{"compound": "Ti2WMoSi4", "space_group": "Pmm2", "system": "Sb substituting for Si (next to 2 Mo, 6 Si, 3 Ti and 1 W), 25% Sb", "method": "PW91", "density of states within about 0.4 eV of the Fermi energy [states/eV per atom]": 0.605}
{"compound": "AlGa2P2As", "space_group": "Imm2", "system": "neutral As-on-Ga antisite defect (next to 4 P), supercell of 30 atoms", "method": "DFT (LDA)", "calculated max. energy gap near EF [eV]": 0.530, "calculated occupied-unoccupied gap [eV]": 0.454}
{"compound": "Ge6Si6SeN15", "space_group": "R3", "method": "DFT-PBE", "remark": "doubtful", "largest local spin magnetic moment μ_spin [μ_B]": 0.022}
{"compound": "Cu2HfSrSb4", "space_group": "P4mm", "system": "neutral vacancy on the Sb sublattice (site 2 of 3), 32-atom cell, chemical potentials of the pure elements", "method": "MACE-MPA-0 (machine-learned potential)", "energy of formation [eV]": 0.73}
{"compound": "HfTiSi4", "space_group": "Amm2", "system": "(010) surface, 3.6 Å film", "method": "DFT-PBEsol", "density of states within about 0.2 eV of the Fermi energy [states/eV per atom]": 0.975}
{"compound": "TaB2", "system": "thin (11-20)-oriented layer, thickness ≈ 9 Å, Mo substituted for the outermost Ta", "method": "DFT (LDA)", "density of states within about 0.2 eV of the Fermi energy [states/eV per atom]": 0.463}
{"compound": "2H-TaS2", "space_group": "P63/mmc", "system": "nanosheet, 1L nanosheet", "method": "optB88-vdW", "E_vac − EF [eV]": 6.17, "experimental value": "TaS2 (P63/mmc): work function 5.6 eV"}
{"compound": "wurtzite AlP", "system": "(10-10)-oriented surface, 13.4 Å thick film", "method": "DFT-PBE", "ionization energy [eV]": 5.68}
{"compound": "Ag4Zn2Si2S7O", "space_group": "P1", "method": "DFT (r2SCAN)", "energy relative to the composition-weighted average of Ag2ZnSiO4 and Ag2ZnSiS4 in their Pc forms [meV/atom]": 17.33}
{"compound": "NbTi2Hf2N5", "space_group": "Imm2", "system": "(010)-oriented surface, 6.6 Å thick film", "method": "DFT-PBE", "density of states within about 0.2 eV of the Fermi energy [states/eV per atom]": 0.421}
{"compound": "AlGaScYN4", "space_group": "P2/m", "method": "DFT-PBE", "directional harmonic mean hole mass ⟨1/mh*⟩⁻¹ [m₀]": 0.251, "G_Hill [GPa]": 115.0, "polycrystalline Young's modulus (Hill) [GPa]": 279.0}
{"compound": "Cu2O", "space_group": "Pn-3m", "system": "(111) surface, 4.9 Å film", "method": "DFT-PBEsol", "E_surf [J/m^2]": 0.92}